Computed values

r²SCAN gives lead tin sulfide (Pb3SnS4) (space group C2/m) (+0.75% biaxial strain in the (001) plane) an a-axis lattice constant of 14.02 Å, a length of lattice vector b of 4.229 Å, a unit cell dimension c of 7.225 Å, a density of 6.831 g/cm^3, a mean nearest-neighbour distance of 2.946 Å and a shortest Pb–X distance (X in the first shell) of 2.962 Å.

GGA-PBEsol predicts that InAl2PAs2 (space group Immm) has an a-axis lattice constant of 3.667 Å, a length of lattice vector b of 5.290 Å, a unit cell dimension c of 11.62 Å, a density of 5.151 g/cm^3 and a mean nearest-neighbour distance of 2.594 Å.

HSE06 gives calcium zirconium tin nitride (Ca2ZrSnN4) (space group P2/m) (at 4 GPa) an a-axis lattice constant of 5.683 Å, a length of lattice vector b of 3.262 Å, a unit cell dimension c of 5.878 Å, a density of 5.602 g/cm^3, a mean nearest-neighbour distance of 2.275 Å and a shortest Ca–X distance (X in the first shell) of 2.428 Å.

Measurements on ZrCu2In (Fm-3m) at ambient pressure find a = 6.338 Å. GGA-PBEsol predicts that ZrCu2In (space group Fm-3m) (at 4 GPa) has an a-axis lattice constant of 6.287 Å, a density of 8.905 g/cm^3, a mean nearest-neighbour distance of 2.722 Å, a shortest Zr–X distance (X in the first shell) of 2.722 Å, a maximum first-shell Zr–neighbour separation r_max of 2.722 Å and a relative volume change of -2.784 %.

r²SCAN gives CdTl4P4S (space group R3m) (at 1.5 GPa) an a-axis lattice constant of 4.222 Å, a unit cell dimension c of 51.65 Å, a density of 6.784 g/cm^3, a mean nearest-neighbour distance of 2.567 Å, a shortest S–X distance (X in the first shell) of 2.592 Å and a maximum first-shell S–neighbour separation r_max of 2.593 Å.

r²SCAN gives ordered Cs1.5Rb0.5LiP (space group Pm) (-3% uniaxial strain along [100]) an a-axis lattice constant of 6.369 Å, a length of lattice vector b of 6.297 Å, a unit cell dimension c of 7.193 Å, a density of 3.383 g/cm^3, a mean nearest-neighbour distance of 3.015 Å and a shortest Cs–X distance (X in the first shell) of 3.616 Å.

HSE06 gives gallium tantalum oxide (GaTaO4) (space group Cmmm) (+1% uniaxial strain along [010]) an a-axis lattice constant of 6.471 Å, a length of lattice vector b of 6.761 Å, a unit cell dimension c of 3.015 Å, a density of 7.923 g/cm^3, a mean nearest-neighbour distance of 1.974 Å and a shortest O–X distance (X in the first shell) of 1.967 Å.

GGA-PBEsol predicts that In3NAs2 (space group P3m1) (+3% uniaxial strain along [0001]) has an a-axis lattice constant of 3.992 Å, a unit cell dimension c of 10.38 Å, a density of 5.891 g/cm^3, a mean nearest-neighbour distance of 2.408 Å, a shortest As–X distance (X in the first shell) of 2.572 Å and a maximum first-shell As–neighbour separation r_max of 2.700 Å.

r²SCAN predicts that the Ti-Fe compound Ti4Fe (space group I4/m) (+1.6% biaxial strain in the (001) plane) has an a-axis lattice constant of 7.263 Å, a unit cell dimension c of 2.969 Å, a density of 5.245 g/cm^3, a mean nearest-neighbour distance of 2.560 Å, a shortest Ti–X distance (X in the first shell) of 2.560 Å and a maximum first-shell Ti–neighbour separation r_max of 2.969 Å.

In experiments on SrIrIn2 (Cmcm), a = 4.348, b = 11.026, c = 7.986 Å (powder, X-ray diffraction, on the paper's own axes). r²SCAN predicts that the Sr-Ir-In compound SrIrIn2 (space group Cmcm) has an a-axis lattice constant of 4.388 Å, a length of lattice vector b of 11.08 Å, a unit cell dimension c of 7.987 Å, a density of 8.714 g/cm^3, a mean nearest-neighbour distance of 2.857 Å and an avg. distance from Ir to its 9 NNs of 2.931 Å.

HSE06 gives Cu4Zn2Si2Se5S3 (space group P1) an a-axis lattice constant of 6.328 Å, a length of lattice vector b of 6.728 Å, a unit cell dimension c of 7.624 Å, a density of 4.769 g/cm^3, a mean nearest-neighbour distance of 2.255 Å and an avg. distance from Si to its 4 NNs of 2.236 Å.

In experiments on ZnO (P63mc), a = 3.249, c = 5.205 Å (hexagonal) and the density is 5.606 g/cm³ (bulk). r²SCAN predicts that wurtzite ZnO (space group P63mc) has an a-axis lattice constant of 3.235 Å, a unit cell dimension c of 5.212 Å, a density of 5.721 g/cm^3, a mean nearest-neighbour distance of 1.970 Å and an avg. distance from Zn to its 4 NNs of 1.972 Å.